| crystal | symmetry | case | experiment | functional | mean atomic volume [Å3/atom] |
|---|---|---|---|---|---|
| TiO<sub>2</sub>-II | Pbcn | - | TiO2 (P42/mnm): volume 10.41 Å³/atom (diffraction) | GFN1-xTB (tight binding) | 9 |
| MgZnO2 | P4mm | -0.75% uniaxial strain along [001] | - | PET-OMAD-S (machine-learned potential) | 10 |